Simulation summary

## RbAg2SbS4 (P3221)
PBEsol results
a-axis lattice constant: 6.595 angstrom
c-axis lattice parameter: 16.548 angstrom
observed: a = 6.63, c = 16.7 Å (crystal structure determination)

## A15 GaV<sub>3</sub> (Pm-3n)
MS2 results
remark: in its own antiferromagnetic order
net magnetization: 0.00 Bohr magnetons per atom

## orthorhombic Ag<sub>2</sub>SO<sub>4</sub> (Fddd)
r2SCAN+D4 results
a-axis lattice constant: 5.535 angstrom
b lattice parameter: 10.863 angstrom
c-axis lattice parameter: 12.548 angstrom
observed: a = 5.796, b = 10.224, c = 12.667 Å (diffraction, on the paper's own axes)

## L12 Rh<sub>3</sub>Zr (Pm-3m)
r2SCAN results
compression modulus: 230 GPa